Cu2HgSnS4 (I-42m): theory against experiment

Density. Calculations give 5.417 g/cm³ with GGA-PBE, 5.711 g/cm³ with GGA-PBEsol, 5.52 g/cm³ with HSE06 hybrid DFT, 5.61 g/cm³ with r2SCANh, 5.59 g/cm³ with r2SCAN meta-GGA and 5.67 g/cm³ with r2SCAN+rVV10. Experiment gives 5.56 g/cm³ (tetragonal), 5.66 g/cm³ (tetragonal, calculated from X-ray cell) and 5.646 g/cm³ (stannite, 300 K, X-ray).

Lattice constant c. Calculations give 10.88 Å with GGA-PBEsol, 11.06 Å with GGA-PBE and 10.93 Å with r2SCAN meta-GGA. Experiment gives 10.86 Å (single crystal, 296 K, single-crystal XRD) and 10.911 Å (velikite, stannite type).

Melting point. Calculations give 850.2 K with GGA-PBEsol. Experiment gives 845 °C, or 1118 K (tetragonal, congruent) and 849 °C, or 1122 K (tetragonal, congruent).

Band gap. Calculations give 0.00 eV with DFT-LDA, 0.00 eV with SOGGA, 0.00 eV with WC, 0.00 eV with r2SCAN meta-GGA, 0.59 eV with r2SCANh, 0.00 eV with MS1, 0.74 eV with HSE06 hybrid DFT, 0.00 eV with TPSS, 0.16 eV with LDA+U, 0.00 eV with GGA-PBE, 0.53 eV with r2SCANh+SOC, 0.19 eV with LAK, 0.00 eV with GGA-PBEsol and 0.00 eV with vdW-DF. Measurements give 0.9 eV (powder, diffuse reflectance) and 0.83 eV (powder, UV/Vis/NIR diffuse reflectance).

Lattice constant a. Calculations give 5.54 Å with GGA-PBEsol, 5.589 Å with r2SCAN meta-GGA and 5.644 Å with GGA-PBE. Experiment gives 5.575 Å (tetragonal), 5.58 Å (tetragonal), 5.566 Å (stannite, 300 K) and 5.576 Å (stannite, 300 K).